Calculated properties

[LDA] MgCdSc8Zr2 [I4/mmm]: density of states within about 0.4 eV of the Fermi level = 1.487 states/eV per atom
[PBEsol] Cs2CaI4 [I4/mmm]: mean electron mass = 0.57 electron masses
[vdW-DF3-opt1] Y2ScInN4 [P4/mmm], -1.5% biaxial strain in the (001) plane (remark: without LO-TO splitting): top optical phonon = 488 cm⁻¹
[MACE-MPA-0 (machine-learned potential)] ordered Zr2Si0.5Ge0.5 [I422, tetragonal]: highest zone-centre vibration of the computed cell = 227.3 cm⁻¹, energy of mixing from Zr2Si and Zr2Ge in the I4/mcm structure = 5.281 meV/atom
[LDA] cinnabar (HgS) [P3221], -3% biaxial strain in the (10-10) plane: calculated smallest direct gap = 1.228 eV [experiment: unstrained HgS (P3221): band gap 2.0 eV]
[PET-OMat-S (machine-learned potential)] Mn5FeAl3 [Fmm2, orthorhombic]: volume = 11.5 Å³ per atom
[PBEsol] ordered Sn0.125Si0.875 [R3, rhombohedral] (remark: doubtful: differences from other cells or methods may come from unequal k-meshes, smearings or other settings): mean linear thermal expansion coefficient at 300 K = -1.450 10⁻⁶/K, mean Grüneisen parameter at 300 K = -0.176
[WC] Co4Ti3Ni [Im-3m, cubic]: density of states within about 0.2 eV of the Fermi level = 0.981 states/eV per atom, spin polarisation near the Fermi level = -26.86 %, largest spin moment on one atom = 0.335 μB
[r2SCAN] Sn4PbSi3 [R3m]: density = 5.317 g/cm³, mean distance to the nearest neighbour = 2.609 Å, lattice constant a = 4.382 Å, lattice constant c = 43.18 Å, mean distance from the Pb site to its 4 nearest neighbours = 2.737 Å
[LDA] CeSnO4 [P4/nmm, tetragonal], 2 + 2 superlattice: calculated band gap = 0.93 eV
[PET-OMAD-S (machine-learned potential)] AlGa2P2Sb [Cm, monoclinic]: volume = 22.6 Å³ per atom
[GAM] MgPdCuGa [F-43m]: volume = 15.2 Å³ per atom
[PET-OMat-S+D3(BJ) (machine-learned potential)] Mg4ZnO5 [I4/mmm], +1.2% biaxial strain in the (001) plane: volume = 9.6 Å³ per atom
[r2SCAN] TaV3P2 [I4mm, tetragonal]: density = 8.183 g/cm³, mean distance to the nearest neighbour = 2.472 Å, lattice constant a = 3.511 Å, lattice constant c = 13.03 Å, mean distance from the Ta site to its 5 nearest neighbours = 2.529 Å
[mBJ] RbNa2AuO2 [Pnnm, orthorhombic]: calculated smallest direct gap = 3.389 eV
[AM05] ZrSn5N8 [R-3m, rhombohedral]: calculated band gap = 0.77 eV
[r2SCAN] Mg2GeZn2O5 [R3m]: density = 4.376 g/cm³, mean distance to the nearest neighbour = 1.985 Å, lattice constant a = 3.238 Å, lattice constant c = 41.61 Å, mean distance from the Ge site to its 4 nearest neighbours = 2.209 Å
[PBEsol] NbTa2 [Fd-3m, cubic], on the lattice of ZrTa2: calculated band gap = 0.00 eV
[rVV10] Sn2HfSiO6 [R3, rhombohedral] (remark: without LO-TO splitting): top optical phonon = 670 cm⁻¹
[HSE06] In2AlBAs4 [Amm2, orthorhombic], on the lattice of In2AlBP4: calculated band gap = 0.53 eV
[HSEsol] Cu3Ir [I4/mmm, tetragonal]: lowest optical phonon at the zone centre (negative if imaginary) = 145.9 cm⁻¹
[DD-r2SCANH+SOC] FrLaO2 [P63/mmc, hexagonal]: calculated band gap = 5.04 eV
[HSE06] CaTlN [P4/nmm, tetragonal]: density of states within about 0.2 eV of the Fermi level = 0.106 states/eV per atom
[BEEF-vdW] CaAg2 [Imma, orthorhombic], +1.5% biaxial strain in the (010) plane: density of states within about 0.2 eV of the Fermi level = 0.380 states/eV per atom, energy relative to the unstrained cell = 3.088 meV/atom, mean in-plane stress, positive in tension = 1.357 GPa
[BEEF-vdW] Cu2GeS2Te [Imm2], at 12 GPa: calculated smallest direct gap = 0.657 eV
[r2SCAN+rVV10] Fr2Mn2BrCl5 [Amm2, orthorhombic], +2.4% uniaxial strain along [100] (remark: not the ground state): largest spin moment on one atom = 4.556 μB, energy relative to the unstrained cell = 2.655 meV/atom, uniaxial stress, positive in tension = 1.191 GPa
[rev-vdW-DF2] ordered Mg0.2Cd0.8S [R3m, rhombohedral]: calculated smallest direct gap = 1.202 eV
[HSE06] Sc3CuAl2 [P4/mmm, tetragonal]: bulk modulus = 83 GPa
[r2SCAN+D3(BJ)] BaCaAg4S4 [C2/m, monoclinic]: mean electron mass = 0.20 electron masses
[PBEsol] niobium oxide phosphate [P4/nmm, tetragonal], -0.8% biaxial strain in the (100) plane: volume = 11.9 Å³ per atom [experiment: unstrained NbPO5 (P4/n): volume 11.97 Å³/atom (diffraction)]
[r2SCAN+D3(BJ)] barium yttrium oxide [Fd-3m, cubic]: mean electron mass = 0.47 electron masses
[GW (G0W0 from r2SCAN)] Ba2CuAgCd2S5 [Cm]: calculated smallest direct gap = 1.886 eV